Calculated properties

Experiment gives SiO2 (P41212) a volume of 14.27 Å³/atom (296 K, diffraction). We ran HSE06 on α-cristobalite silica [P4_12_12] and found that its atomic volume is 15 A^3/atom.

As measured, unstrained Ti6O (P-31m) has a volume of 15.43 Å³/atom (diffraction). When trigonal titanium oxide (Ti6O) [P-31m] (-1% biaxial strain in the (11-20) plane) is calculated with GFN1-xTB (tight binding), the atomic volume is 16 A^3/atom.

We ran r2SCAN+rVV10 on orthorhombic palladium nickel silicide (PdNi3Si4) [Amm2] (+1% biaxial strain in the (100) plane) and found that its atomic volume is 12 A^3/atom.

We ran PBEsol on LaYV2O8 [I-4m2] and found that its atomic volume is 14 A^3/atom.

We ran r2SCAN on tetragonal strontium rhodium silicide (SrRhSi3) [I4mm] and found that its atomic volume is 18 A^3/atom.

When tetragonal CdY2Ag intermetallic [P4/mmm] is calculated with SG4, the atomic volume is 24 A^3/atom.

We ran PBEsol on rhombohedral Cd2S3TeZn2 [R3m] (-2% biaxial strain in the (0001) plane) and found that its atomic volume is 23 A^3/atom.

When rhombohedral yttrium bismuth telluride (Y2BiTe) [R-3m] is calculated with SevenNet-l3i5 (machine-learned potential), the atomic volume is 31 A^3/atom.

When Mg2AuGa3 [Pmm2] is calculated with r2SCAN+rVV10, the atomic volume is 18 A^3/atom.

When tetragonal Bi2BrIO2 [P4mm] is calculated with rev-vdW-DF2, the atomic volume is 23 A^3/atom.

Experiment gives Zr3Sn (Pm-3n) a volume of 22.31 Å³/atom (diffraction). We ran HSE06 on cubic Zr3Sn intermetallic [Pm-3m] and found that its atomic volume is 22 A^3/atom.

We ran LDA on Mg3ZnO4 [P-6m2] (at 1.5 GPa) and found that its atomic volume is 11 A^3/atom.